DFT results

| Crystal | Space group | System | Functional | Remark | Result | observed |
|---|---|---|---|---|---|---|
| HfNCl | R-3m | under +1.6% of biaxial strain in the (0001) plane (on the ordered crystal's own axes) | PBE+D3(BJ) | - | calculated largest spacing between adjacent energy levels near the Fermi level 2.191 eV; calculated HOMO-LUMO gap 2.191 eV | unstrained HfNCl (β, R-3m): band gap 3.5 eV (indirect, approximate) |
| Si2GeO6 | C2, No. 5 | neutral interstitial hydrogen, 36-atom cell | PBE0@PBE | - | calculated largest spacing between adjacent energy levels near the Fermi level 3.338 eV; calculated HOMO-LUMO gap 2.616 eV; total spin moment ms of the cell 1 μB; maximum local spin moment 0.239 μB | - |
| In3GaO6 | R3 | Sn substituting for In (site 3 of 3), 1 in 12 | DFT-PBE | - | calculated largest spacing between adjacent energy levels near the Fermi level 0.944 eV; calculated HOMO-LUMO gap 0.000 eV | - |
| ordered GaTe0.5Se0.5 | R3m, No. 160 | - | HSE06@PBE | - | calculated largest spacing between adjacent energy levels near the Fermi level 0.769 eV; calculated HOMO-LUMO gap 0.769 eV | GaTe0.5Se0.5 (alloy, monoclinic, C2/m): band gap 1.8 eV (nanostructure, photoluminescence) |
| Ge3Si3N8 | C2 | - | HSE06@PBE | - | calculated largest spacing between adjacent energy levels near the Fermi level 4.473 eV; calculated HOMO-LUMO gap 4.473 eV | - |
| TiSnO4 | Cmmm, No. 65 | - | HSE06+D3(BJ) | - | calculated largest spacing between adjacent energy levels near the Fermi level 3.404 eV; calculated HOMO-LUMO gap 3.404 eV | - |
| In2AlAs3 | I-4m2, No. 119 | - | HSE06@PBE | - | calculated largest spacing between adjacent energy levels near the Fermi level 0.918 eV; calculated HOMO-LUMO gap 0.918 eV | - |
| ScZnInO4 | R3m, No. 160 | - | DFT (LDA) | - | calculated largest spacing between adjacent energy levels near the Fermi level 1.917 eV; calculated HOMO-LUMO gap 1.917 eV | - |
| Pb2ZnO3 | P4mm, No. 99 | - | optB88-vdW | - | calculated largest spacing between adjacent energy levels near the Fermi level 1.566 eV; calculated HOMO-LUMO gap 1.566 eV | - |
| HfThSi2O8 | I-4m2, No. 119 | neutral native oxygen interstitial, 36-atom cell | DFT-HSE06 | - | calculated largest spacing between adjacent energy levels near the Fermi level 6.287 eV; calculated HOMO-LUMO gap 6.287 eV | - |
| chalcopyrite CuBS2 | - | under +0.5% of biaxial strain in the (001) plane (on the ordered crystal's own axes) | DFT-PBEsol | - | calculated largest spacing between adjacent energy levels near the Fermi level 1.606 eV; calculated HOMO-LUMO gap 1.606 eV | unstrained CuBS2 (I-42d): band gap 3.61 eV (powder, UV-Vis diffuse reflectance) |
| layered lithium niobite | - | substitutional titanium impurity at the niobium site, under +1% of biaxial strain in the (0001) plane, 1 in 8 | DFT-HSE06 | doubtful: the moment doesn't fit the electron count, so bands are partly filled on this k-mesh | calculated largest spacing between adjacent energy levels near the Fermi level 1.026 eV; calculated HOMO-LUMO gap 0.000 eV; total spin moment ms of the cell 0.778 μB; maximum local spin moment 0.313 μB | - |